How well do first-principles methods describe Li2U4W4O25 (C2/c)?

Volume. Calculations give 14 Å³/atom with r²SCAN. In the lab it is 13.92 Å³/atom (diffraction).